Simulation summary

Calculations on palladium at the silicon position (Pd_Si) (site 1 of 2) in silica (SiO₂) (No. 12) (site fraction 1/12) with DFT (r2SCAN) yield a net spin moment of the cell of 2 μB and a largest spin moment on one atom of 0.837 μB.

With DFT (LDA), we obtain for BiRhBaO₆ (No. 149) a computed widest gap near the Fermi level of 1.069 eV and a computed gap between filled and empty levels of 0.000 eV.

Calculations on silver at the platinum position (Ag_Pt) in skutterudite Pt₄ThGe₁₂ (site fraction 1/8) with hybrid DFT (HSE06) yield a density of states within about 0.4 eV of the Fermi level of 0.342 states/eV per atom.

With TASK, we obtain for Bi2Sb2S3Te3 (P2/m) a hole mass (harmonic mean over directions) of 0.330 m_e.

Calculations on a thin (101̄0)-oriented layer of BiSrK (thickness ≈ 10 Å) with optPBE-vdW yield a computed band gap of 0.00 eV.

With DFT (r2SCAN), we obtain for AlNb₁₄Ti (No. 123) a density of states within about 0.4 eV of the Fermi level of 1.180 states/eV per atom.

With r2SCAN+rVV10, we obtain for a neutral rhodium-on-iron antisite defect (Rh_Fe) in Ni₆RhFe (No. 123) (supercell size: 32 atoms, reference: pure elements) (remark: doubtful: it includes the strain energy of another functional's geometry) a formation energy of 0.40 eV.

Calculations on Co₅Fe₂Ge(100) surface (No. 55) (9.7 Å thick layer) with DFT (PBEsol) yield a magnetic moment of 1.46 μB/atom.

With HSEsol, we obtain for the (11-20) surface of MgCd2Se2Te (P3m1) (4.4 Å film) an electron affinity of 3.29 eV.

Calculations on Mn₇AsP₃ (No. 187) with PET-OMat-S (machine-learned potential) yield a bulk modulus of 140 GPa.

With GAM, we obtain for the (100) surface of Ti2Ni2Sn (P42/mnm) (13.5 Å film) a density of states within about 0.2 eV of the Fermi level of 0.806 states/eV per atom.

With DFT (PBEsol), we obtain for Bi₃Ni(010) surface (No. 62) (8.2 Å thick layer) a mean distance to the nearest neighbour of 2.568 Å, a distance between the film's outermost nuclei of 6.606 Å and a shortest distance between two atoms of 2.455 Å.

With HISS, we obtain for the (100) surface of InGa4P2As3 (I-4m2) (4.0 Å film) an ionization potential of 5.93 eV.

With r2SCAN+rVV10, we obtain for yttrium at the strontium position (Y_Sr) in MnSrBaO₄ (No. 107) (site fraction 1/4) a net spin moment of the cell of 1 μB and a largest spin moment on one atom of 2.999 μB.

Calculations on Ga substituting for Cd (next to 1 Se and 5 Te) in Cd2SeTe (P4/nmm) (6.25% Ga) with DFT (LDA) yield a density of states within about 0.4 eV of the Fermi level of 0.274 states/eV per atom.

Calculations on a neutral hafnium monovacancy (V_Hf) in InZr₃Hf₃ (No. 176) (simulation box of 28 atoms) with DFT (r2SCAN) yield a density of states within about 0.4 eV of the Fermi level of 0.927 states/eV per atom.

With DFT (r2SCAN), we obtain for Cr3Pd (Pm-3n) a density of states within about 0.4 eV of the Fermi level of 1.341 states/eV per atom.

Calculations on AlAg₂La₈(010) surface (No. 12) (7.7 Å thick layer) with r2SCAN+SOC (remark: doubtful: the cells may differ in a second way, such as a distortion that only some of them made, so their differences needn't come from the stated change) yield a density of states within about 0.2 eV of the Fermi level of 1.304 states/eV per atom.

Calculations on a neutral native carbon interstitial (Cᵢ) in Si₅C₃ (No. 156) (Si-rich limit, 32-atom supercell) with rMS-RPBEl (remark: doubtful: it includes the strain energy of another functional's geometry) yield a formation energy of 1.66 eV.

With BEEF-vdW, we obtain for InLi₂SbSe₄(100) surface (No. 119) (13.9 Å thick layer) (remark: doubtful: it includes the strain energy of another functional's geometry) a surface energy of 0.26 J/m2.

Calculations on copper at the tellurium position (Cu_Te) (4-fold site) in digallium pentatelluride (Ga₂Te₅) (No. 87) (site fraction 1/20) with hybrid DFT (HSE06) yield a computed widest gap near the Fermi level of 0.529 eV, a computed gap between filled and empty levels of 0.529 eV, a net spin moment of the cell of 1 μB and a largest spin moment on one atom of 0.246 μB. When Ga2Te5 (I4/m) is measured, the smallest direct gap is 1.36 eV (film, optical absorption corrected for scattering).

With r2SCAN+SOC, we obtain for HfSc₂B₆ (No. 191) a density of states within about 0.4 eV of the Fermi level of 0.232 states/eV per atom.

With DFT (r2SCAN), we obtain for cobalt at the platinum position (Co_Pt) (next to 6 Ag and 6 Pt) in Ag₂Pt₇ (No. 162) (site fraction 1/21) (remark: doubtful) a net spin moment of the cell of 3.294 μB.

Calculations on the (100) surface of PbClI (P4/nmm) (11.8 Å film) with DFT (PBEsol) yield an electron affinity of 4.45 eV.

With DFT (PBEsol), we obtain for yttrium at the hafnium position (Y_Hf) in tetragonal strontium hafnate (site fraction 1/6) (remark: doubtful: the cell's symmetry or starting geometry may have kept it from a lower structure) a substitution energy of 3.32 eV.

With hybrid DFT (HSE06), we obtain for Cu₅Pd (No. 65) a density of states within about 0.4 eV of the Fermi level of 0.222 states/eV per atom.

Calculations on lead at the silver position (Pb_Ag) (16-fold site) in Ag₆Au₇ (No. 166) (site fraction 1/24) with DFT (r2SCAN) yield a lattice constant a of 5.490 Å, a lattice constant c of 28.05 Å, a mean distance from the doped site to its 16 nearest neighbours of 3.298 Å and a change in volume per atom of 1.034 %.

Calculations on RhIrFeSc(110) surface (No. 216) (8.7 Å thick layer) with DFT (PBEsol) yield a mean distance to the nearest neighbour of 2.588 Å, a distance between the film's outermost nuclei of 7.037 Å and a shortest distance between two atoms of 2.539 Å.

With GAM, we obtain for Ag substituting for Mg in MgCd3Po4 (I-42m) (1 in 4) a substitution energy of 0.81 eV.

Calculations on SnPbSSe (No. 8) with DFT (r2SCAN) yield a formation energy of -0.56 eV/atom.

Calculations on Be substituting for Ni in Ni2SiO4 (Fd-3m) (12.5% Be) with DFT (r2SCAN) yield a net spin moment of the cell of 14 μB and a largest spin moment on one atom of 1.678 μB.

Calculations on TaO2F (Imma) with DFT (r2SCAN) yield a volume of 15.2 Å³/atom.